Computed values

We ran PBE+D3(BJ) on SbAsF6 in Pm (shear strain of +3.6% between the [100] and [010] directions) and found that its computed direct gap Eg,dir is 5.051 eV.

When YAl3C3 in P63/mmc is calculated with HSE06, the computed direct gap Eg,dir is 1.724 eV.

When InAlPAs in R3m (+2% equibiaxial strain in (10-10)) is calculated with LDA, the computed direct gap Eg,dir is 0.447 eV.

We ran HSEsol on an ultrathin sheet of PbTiCl3I3 (in-plane εxx = εyy = -0.8%) and found that its computed direct gap Eg,dir is 2.216 eV.

We ran HSE06 on Ba2PbTiO6 in P4/mmm (at a pressure of 8 GPa) and found that its computed direct gap Eg,dir is 2.668 eV.

We ran HSE03 on an ultrathin sheet of GeTe (in-plane εxx = εyy = -0.5%) and found that its computed direct gap Eg,dir is 0.834 eV.

When unstrained ZnS (2H, P63mc) is measured, the band gap is 3.91 eV (2 K, gap at Gamma). We ran PBE on wurtzite ZnS in P63mc (+2% equibiaxial strain in (0001)) and found that its computed direct gap Eg,dir is 1.962 eV.

When Na2La2Si3O10 in I4/mmm is calculated with r²SCAN, the computed direct gap Eg,dir is 4.333 eV.

We ran r²SCAN on marcasite FeTe2 in Pnnm and found that its computed direct gap Eg,dir is 0.873 eV.

We ran PBE+D3 on cubic CsPbF3 in Pm-3m and found that its computed direct gap Eg,dir is 2.645 eV.

When ZnSiO3 in R32 (uniaxially strained by +1.5% along [11-20]) is calculated with PBE, the computed direct gap Eg,dir is 3.571 eV.

Measurements on TiO2 (I41/amd) find a smallest direct gap of 3.5 eV (anatase). When anatase TiO2 is calculated with r2SCANh, the computed direct gap Eg,dir is 3.687 eV.

We ran LDA on HfZrO4 in Pc (+2.25% biaxial strain in the (010) plane) and found that its computed direct gap Eg,dir is 3.853 eV.

When rhombohedral BiFeO3 (at a pressure of 7.5 GPa) is calculated with mBJ, the computed direct gap Eg,dir is 2.358 eV.

We ran HSE06@PBE on BaZnOS in Cmcm and found that its computed direct gap Eg,dir is 3.662 eV.

We ran HSE06@PBE on InGaSSe in P-6m2 and found that its computed direct gap Eg,dir is 1.299 eV.

In the lab, Sn3N4 (γ, spinel, Fd-3m) at ambient pressure shows a band gap of 1.55 eV. We ran PBE0@PBE on spinel Sn3N4 in Fd-3m (at 6 GPa) and found that its computed direct gap Eg,dir is 2.556 eV.

When ordered WSe1.5S0.5 in Cm (+2.4% biaxial strain in (001), no Poisson relaxation) is calculated with GFN1-xTB (tight binding), the computed direct gap Eg,dir is 1.725 eV.

We ran r2SCAN+rVV10 on In3AlAs4 in R3m (-0.8% biaxial strain in the (0001) plane) and found that its computed direct gap Eg,dir is 0.549 eV.

We ran PBEsol on ZrSnO4 in Cmmm and found that its computed direct gap Eg,dir is 2.120 eV.

When Y3Sc2InN6 in P3m1 is calculated with HSE06, the computed direct gap Eg,dir is 2.104 eV.

We ran PBE on YScGa2N4 in Cm (at a pressure of 9 GPa) and found that its computed direct gap Eg,dir is 1.458 eV.

We ran PBE0@PBE on ordered Sn0.25Ge0.75O2 in Cmmm and found that its computed direct gap Eg,dir is 3.310 eV.

We ran PBEsol on In2GaAlAs4 in Pmm2 and found that its computed direct gap Eg,dir is 0.256 eV.

We ran HSE06@PBE on Al7N2P3As2 in Cm (at a pressure of 1.5 GPa) and found that its computed direct gap Eg,dir is 1.657 eV.

We ran HSE06@PBE on KAgCl2 in P-3m1 and found that its computed direct gap Eg,dir is 4.242 eV.

When SnSi2 in Imm2 is calculated with r²SCAN, the computed direct gap Eg,dir is 0.856 eV.

In the lab, unstrained PbI2 (P-3m1) shows a band gap of 2.53 eV (low temperature, exciton energy plus binding energy, exciton spectroscopy). When 2H-PbI2 (-1.5% equibiaxial strain in (0001)) is calculated with r2SCAN+D3(BJ), the computed direct gap Eg,dir is 2.666 eV.

Experiment gives SiC (cubic, F-43m) a smallest direct gap of 6.0 eV (300 K). When SiC in P63/mmc is calculated with PBEsol0, the computed direct gap Eg,dir is 2.891 eV.

When Al0.5Ga1.5O3 (alloy, monoclinic beta, C2/m) is measured, the band gap is 5.15 eV (film, XPS energy loss onset). We ran r2SCAN+D3(BJ) on ordered Al0.5Ga1.5O3 in R3 (+3% biaxial strain in (0001), no Poisson relaxation) and found that its computed direct gap Eg,dir is 3.122 eV.

When Bi4AsO4Br in C2/m is calculated with PBEsol0, the computed direct gap Eg,dir is 1.402 eV.

We ran PBEsol on an ultrathin sheet of WSeTe (in-plane εxx = εyy = +2%) and found that its computed direct gap Eg,dir is 1.258 eV.